Computed values

According to PET-OMat-S (machine-learned potential), W2Hf2N5 in #12 ((001)-plane biaxial strain: +4.5%) has a mean atomic volume of 12 Å3/atom.
At the PBEsol level, ScInAlN3 in Cm (-2.4% biaxial strain in the (001) plane) shows a mean atomic volume of 13 Å3/atom.
According to PBEsol, Cd3PbTe4 in Amm2 has a mean atomic volume of 37 Å3/atom.
According to PET-OMAD-S (machine-learned potential), NbInBa2O6 in #123 has a mean atomic volume of 14 Å3/atom.
At the PET-OMat-S (machine-learned potential) level, Sn2CuCoHf2 in #156 shows a mean atomic volume of 19 Å3/atom.
According to PBE, ordered ZrGe0.5Si0.5O4 in #160 has a mean atomic volume of 25 Å3/atom.
At the r2SCAN level, NaTl-type GaLi shows a mean atomic volume of 15 Å3/atom. Experimentally, it has a volume of 14.67 Å³/atom (diffraction).
According to PBE, wurtzite AlAs in #186 has a mean atomic volume of 24 Å3/atom. Measurements on AlAs (F-43m) find a volume of 22.67 Å³/atom (diffraction).